According to Boltzmann equation in r2SCAN, AuAgO2 [P2_1/c] has an off-diagonal share of the lattice thermal conductivity at 300 K from r2SCAN Boltzmann transport of 1.86 %, a ratio of largest to smallest principal lattice thermal conductivity at 300 K from the phonon Boltzmann equation at the r²SCAN level of 1.61, a r2SCAN phonon thermal conductivity κph in the direction of poorest heat conduction at 300 K of 5.59 W m⁻¹ K⁻¹, a mean relative spectral width of the phonon modes at 300 K from Boltzmann transport theory at the r²SCAN level of 1.32 % and a κl,avg (300 K, phonon BTE, r2SCAN) of 6.75 W m⁻¹ K⁻¹.

At the r2SCAN+U level, Sr2CoSi2O7 [P-421m] shows a shear elastic modulus of 43 GPa and an elastic modulus (E) of 112 GPa.

At the r²SCAN level, the (102) surface of CuBe2GaTe4 [I-42m] shows a valence band maximum below the vacuum level of 5.12 eV.

At the Eliashberg theory (on r2SCAN's linear response, with PBEsol's spin-orbit correction) level, Zr5HfC4 [C2/m] shows a γ (r2SCAN, with SOC correction if any) of 10.06 mJ/(mol K²), a superconducting transition temperature from anisotropic Eliashberg theory in r2SCAN, including any correction for spin-orbit coupling of 0.0 K, an electron-phonon mass enhancement parameter λ of 0.26, a superconducting transition temperature from isotropic Eliashberg theory of 0.0 K, a λ × mean-squared phonon energy from r2SCAN (SOC correction included, if any) of 398 meV² and a r2SCAN logarithmically averaged phonon energy ħω_log, with the spin-orbit coupling correction if any of 27.3 meV.

According to r²SCAN, the (110) surface plane of Zn3Ta3N [Fd-3m] has a WF of 4.42 eV.

Measurements on VYO3 (Pnma) find a volume of 11.14 Å³/atom (diffraction). According to r²SCAN, perovskite VYO3 [Pnma] has a mean atomic volume of 11.2 Å^3/atom.

At the r²SCAN level, GaLaSe2 [R-3m] shows a K0 of 37 GPa.

At the r²SCAN level, YRuCu [Imma] shows a phonon-limited resistivity at 300 K along the most conductive direction (r2SCAN) of 15.76 uOhm cm.

At the r²SCAN level, CaSc9ZrO15(BO3) [P63/m] shows a magnetic moment of 0.00 μ_B/atom.

At the r2SCAN+U level, Fe4CoBi5O15 [P1] shows a shear elastic modulus of 31 GPa and an elastic modulus (E) of 81 GPa.

According to r2SCAN, with independent particles, Hg8Pu [I4/mmm] has a film k at 193 nm of 1.08, a real part of the film's complex refractive index at 193 nm of 0.81 and a thickness needed to block 193 nm light to OD 3 of 105 nm.

At the derived from Berry phases for the Born charges (r2SCAN+U) level, WO2F [C2/c] shows a maximum principal-axis Born charge Z* for W of 10.01 e.

At the r2SCAN+rVV10 level, AsSe2 [C2] shows a lattice thermal conductivity along the most conductive direction at 300 K (BTE, r2SCAN) of 1.45 W m⁻¹ K⁻¹.

According to r²SCAN, Fe8Mn [R-3] has a K0 of 158 GPa.

According to phonons alone in r2SCAN, at 300 K, Sc3SiS2 [Immm] has an electron λ_mfp (300 K, r2SCAN, any SOC correction applied) of 11.1 nm and a phonon-limited electrical resistivity at 300 K of 17.27 uOhm cm.

At the r²SCAN level, FeTbB [P4/nmm] shows a mass per unit volume of 7.82 g/cm³, an energy relative to competing phases of 25 meV per atom and a D(EF) of 0.57 per eV per atom.

According to r²SCAN, Cr3Si-type AlNb3 has a shear elastic modulus of 32 GPa and an elastic modulus (E) of 90 GPa.

At the r²SCAN level, Mn2CrO6 [P-31m] shows a mean atomic volume of 9.1 Å^3/atom.

According to G0W0@r2SCAN, Nb3S2 [I4/mmm] has a quasiparticle band narrowing at the Fermi energy (G₀W₀ on top of r²SCAN) of 5 %, an occupied bandwidth from G₀W₀ on top of r²SCAN of 7.67 eV and a G0W0 quasiparticle weight at the Fermi level (r2SCAN starting point) of 0.716.

According to HSE, ZrMoO5 [C2/c] has a calculated min. direct gap of 3.68 eV, a calculated Eg^SOC of 3.64 eV and a mass per unit volume of 3.63 g/cm³.

According to phonons at Γ and the response to a field (r2SCAN+rVV10), Ta2Se9 [P-1] has a total (electronic + ionic) dielectric constant passed to AMSET of 12.9 and a polar phonon effective energy ħω_eff of 12 meV.

According to r²SCAN, the (110) surface plane of ZnNi6Pr12 [Im-3] (without spin polarization) has a specific surface energy of 0.92 J m-2.

According to r2SCAN+D4, Lu2CI2 [R-3m] has a magnetic moment of 0.00 μ_B/atom.

At the r2SCAN+rVV10 level, Dy2CN3Br [Cmmm] (remark: 4f levels left out) shows a calculated energy gap of 2.06 eV.